Q: What does DFT (r2SCAN) give for InSnSr in P6₃/mmc, no. 194 (remark: without LO-TO splitting)?
A: The ω_max(Γ) is 165 cm⁻¹.

Task: estimate the DFT-LDA result for ZrMoS4 in P-6m2 (-2.4% biaxial strain in the (0001) plane, other dimensions held) (remark: without LO-TO splitting).
Answer: ω_max(Γ) 447 cm⁻¹

Q: What does SevenNet-0 (machine-learned potential) give for ordered Cd₀.₂₅Hg₀.₂₅Zn₀.₅S in P3m1, no. 156 (+1.2% biaxial strain in the (0001) plane) (remark: without LO-TO splitting)?
A: The ω_max(Γ) is 294 cm⁻¹.

Task: estimate the DFT (PBE) result for Al2Ru in Fm-3m (remark: without LO-TO splitting).
Answer: ω_max(Γ) 314 cm⁻¹

Q: What does GFN1-xTB (tight binding) give for GePbSi₁₄ in P-42m, no. 111 (remark: without LO-TO splitting)?
A: The ω_max(Γ) is 441 cm⁻¹.

Q: What does GFN1-xTB (tight binding) give for CV₂ in P-3m1, no. 164 (+0.75% biaxial strain in the (0001) plane) (remark: without LO-TO splitting)?
A: The ω_max(Γ) is 413 cm⁻¹.

Q: What does PET-MAD-S 1.6 (machine-learned potential) give for CuNaSe in P4/nmm, no. 129 (-2.4% uniaxial strain along [110]) (remark: without LO-TO splitting)?
A: The ω_max(Γ) is 206 cm⁻¹.

Q: What does PBE+D3(BJ) give for Al4TeSe2S in P3m1 (remark: without LO-TO splitting)?
A: The ω_max(Γ) is 461 cm⁻¹.

Q: What does MACE-MPA-0 (machine-learned potential) give for Ti2IrCu in P4/mmm (remark: without LO-TO splitting)?
A: The ω_max(Γ) is 266 cm⁻¹.

Task: estimate the PET-OMat-S (machine-learned potential) result for a sheet of InGaSe2 (+1.6% uniaxial strain in its plane, at right angles to a shortest lattice vector, other dimensions held) (remark: without LO-TO splitting).
Answer: ω_max(Γ) 249 cm⁻¹

Q: What does DFT (PBE) give for orthorhombic N₂SiZn (+2% biaxial strain in the (010) plane, other dimensions held) (remark: without LO-TO splitting)?
A: The ω_max(Γ) is 870 cm⁻¹.

Measurements on unstrained ZnS (F-43m) find a highest zone-centre phonon of 277 cm⁻¹ (Raman scattering at room temperature).
Task: estimate the PET-MAD-S 1.6 (machine-learned potential) result for wurtzite ZnS in P63mc (-1% biaxial strain in the (0001) plane) (remark: without LO-TO splitting).
Answer: ω_max(Γ) 338 cm⁻¹

Task: estimate the DFT (PBEsol) result for AlCuPt₂ in P4/mmm, no. 123 (+3.6% uniaxial strain along [001]) (remark: without LO-TO splitting).
Answer: ω_max(Γ) 251 cm⁻¹

As measured, ClLi (Fm-3m) has a highest zone-centre phonon of 201 cm⁻¹ (film, far-infrared transmission).
Task: estimate the optB88-vdW result for wurtzite ClLi (remark: without LO-TO splitting).
Answer: ω_max(Γ) 376 cm⁻¹

Task: estimate the DFT (PBE) result for AsGa₃In₃P₅ in P3m1, no. 156 (remark: without LO-TO splitting).
Answer: ω_max(Γ) 355 cm⁻¹

Task: estimate the DFT (PBE) result for Ge₃Pb in C2/m, no. 12 (remark: without LO-TO splitting).
Answer: ω_max(Γ) 246 cm⁻¹

Task: estimate the PET-OMat-S+D3(BJ) (machine-learned potential) result for HgI₄Pb in P3m1, no. 156 (remark: without LO-TO splitting).
Answer: ω_max(Γ) 129 cm⁻¹

Task: estimate the GFN1-xTB (tight binding) result for Ge₃Si₂Sn in Imm2, no. 44 (remark: without LO-TO splitting).
Answer: ω_max(Γ) 351 cm⁻¹

Q: What does DFT (PBE) give for GaInO₃ in Cm, no. 8 (remark: without LO-TO splitting)?
A: The ω_max(Γ) is 703 cm⁻¹.

Task: estimate the DFT (r2SCAN) result for hexagonal B₂Re (remark: without LO-TO splitting).
Answer: ω_max(Γ) 800 cm⁻¹

Task: estimate the DFT (r2SCAN) result for Mg₃P₄Sb₂ in P-43m, no. 215 (remark: without LO-TO splitting).
Answer: ω_max(Γ) 311 cm⁻¹

Q: What does DFT (PBEsol) give for ordered In₀.₂₅Ga₀.₂₅Al₀.₅N in P-42m, no. 111 (+1% biaxial strain in the (001) plane) (remark: without LO-TO splitting)?
A: The ω_max(Γ) is 660 cm⁻¹.

Task: estimate the DFT (PBEsol) result for TlBiTe2 in R-3m (remark: without LO-TO splitting).
Answer: ω_max(Γ) 115 cm⁻¹

Task: estimate the DFT (PBE) result for LiHF2 in R-3m (remark: without LO-TO splitting).
Answer: ω_max(Γ) 1544 cm⁻¹